{"formula": "rhombohedral yttrium oxychloride (YOCl)", "sg": "R-3m, rhombohedral", "xc": "HSE06", "calculated bandgap [eV]": 5.82}
{"formula": "orthorhombic Hg₂S", "sg": "Pnma, orthorhombic", "xc": "r²SCAN+rVV10", "calculated bandgap [eV]": 0.67}
{"formula": "Cs2NaYCl6", "sg": "Fm-3m", "xc": "GW (G0W0@r²SCAN)", "calculated bandgap [eV]": 8.46}
{"formula": "monoclinic bismuth zinc titanate (Bi₂ZnTiO₆)", "sg": "Pm, monoclinic", "xc": "HSE06", "calculated bandgap [eV]": 3.12}
{"formula": "FrCsSn2I6", "sg": "Fm-3m", "xc": "HSE06", "calculated bandgap [eV]": 0.51}
{"formula": "rhombohedral CoNaCs₃H₆", "sg": "R-3m, rhombohedral", "xc": "r2SCAN", "calculated bandgap [eV]": 0.00}
{"formula": "BaAl2B2O7", "sg": "Pmn21", "xc": "HSE06", "calculated bandgap [eV]": 6.72, "expt.": "BaAl2B2O7 (R32): optical gap = 6.19 eV"}
{"formula": "orthorhombic TiBa₂PoO₆", "sg": "Pmmn, orthorhombic", "xc": "HSE06 with spin-orbit coupling", "calculated bandgap [eV]": 3.01}
{"formula": "orthorhombic AgCs₂PS₄", "sg": "Fddd, orthorhombic", "xc": "HSE06", "calculated bandgap [eV]": 3.37}
{"formula": "orthorhombic IrRb₂Te₂", "sg": "Immm, orthorhombic", "xc": "r2SCAN", "calculated bandgap [eV]": 0.00}
{"formula": "orthorhombic Gd₃SiSe₂", "sg": "Immm, orthorhombic", "xc": "r²SCAN+rVV10", "calculated bandgap [eV]": 0.00}
{"formula": "CsAuICl2", "sg": "I4/mmm", "xc": "HSE06", "calculated bandgap [eV]": 2.20}
{"formula": "orthorhombic AgLuOSe", "sg": "Ibca, orthorhombic", "xc": "HSE06", "calculated bandgap [eV]": 2.49}
{"formula": "cubic BiHgBaRb", "sg": "F-43m, cubic", "xc": "HSE06", "calculated bandgap [eV]": 1.06}
{"formula": "CsMoBr3", "sg": "P-6m2", "xc": "r²SCAN+rVV10", "calculated bandgap [eV]": 0.80}
{"formula": "monoclinic CdMg₅S₆", "sg": "Cm, monoclinic", "xc": "r²SCANh", "calculated bandgap [eV]": 4.12}